Computed values

With r2SCAN, we obtain for BaNb2O6 in P4 a computed E$_P$ at the smallest direct gap of 0.01 eV. Calculations on BaB2O4 in C2/c with r²SCAN, of the electrons alone, at long wavelengths yield a RI of 1.632 and a birefringence Δn of 0.141. In the lab, BaB2O4 (β, R3c) shows a refractive index of 1.66 (single crystal) and a size of the birefringence of 0.113 (single crystal, at 1014 nm). Calculations on NaTlMg2F6 in R3 with r2SCAN yield a theoretical density of 5.08 g/cm³, an energy relative to the most stable decomposition products of 36 meV per atom and a cohesion energy of 4.44 eV atom⁻¹. Calculations on K$_2$TeO$_3$ in P-3 with r2SCAN yield a maximum phonon frequency ω$_{max}$ at the Gamma point (no NAC) of 765 cm^-1, a wavenumber of the most intense Raman band in the 120–400 cm⁻¹ region of 306 cm^-1, a Raman scattering efficiency of the strongest peak in the 120–400 cm⁻¹ range of 39.8 10⁻⁹ per cm and steradian, a combined scattering efficiency of all Raman peaks from 120 to 400 cm⁻¹ (longitudinal optical phonons omitted) of 63.8 10⁻⁹ per cm and steradian and an area of the most intense Raman band in the 120–400 cm⁻¹ range as a percentage of the full-spectrum area of 12 %. Calculations on KTh2P3 in P-3m1 with r2SCAN yield a theoretical density of 5.73 g/cm³ and a cohesion energy of 5.19 eV atom⁻¹. With r²SCAN+rVV10, we obtain for Mg2NiPdSb2 in P-4m2 a magnetization M of 0.00 μB/atom. Calculations on Li2AlCl5 in P21 with r²SCAN+rVV10 yield a cell volume per atom of 22.8 Å3/atom. Calculations on Sc$_4$SnCN$_2$ in P3m1 with PBEsol yield a room-temperature resistivity of 28.6 μΩ-cm. Calculations on Ca2Ir3Al9 in Cmcm with r²SCAN, at 300 K with vibrations yield a r2SCAN volume at 300 K including vibrational effects of 17.02 Å3/atom. In experiments on Ca2Ir3Al9 (Cmcm), the volume is 16.87 Å³/atom (293 K, diffraction). With r²SCAN+rVV10, we obtain for WC-type ZrSe a cell volume per atom of 19.9 Å3/atom. With r2SCAN, we obtain for RbAlSi2Te6 in P1 an optical dielectric constant of 6.98. With r2SCAN, we obtain for stibnite (Sb$_2$S$_3$) in Pnma a cell volume per atom of 26.0 Å3/atom. As measured, Sb2S3 (Pnma) has a volume of 24.25 Å³/atom (173 K, diffraction). Calculations on LaThTaO6 in P321 with r2SCAN yield a cell volume per atom of 14.7 Å3/atom. Calculations on Ga$_2$GeO$_5$ in C2/c with r2SCAN yield a highest hole effective mass in any crystal direction of 4.12 m_e, a separation ΔE between the top valence band and the next lower band at the hole band edge of 0.30 eV, a minimum interband spacing to the next-higher band over near-edge electron states of 3.74 eV and a minimum splitting between the top two valence bands near the VBM of 0.01 eV. With r²SCAN+D4, averaged at 300 K, we obtain for 2H-MoS$_2$ in P6$_3$/mmc a ⟨m$_h$*⟩ of 0.76 m_e. Experiment gives it a hole mass of 0.8 m_e (2H, in the basal plane, 20 K, ARPES). With r2SCAN, we obtain for Ca$_2$NiSe in Cmcm a solar-weighted absorptance of a planar surface of 66 % and a visible light transmittance of a film 200 nm thick of 0.0 %.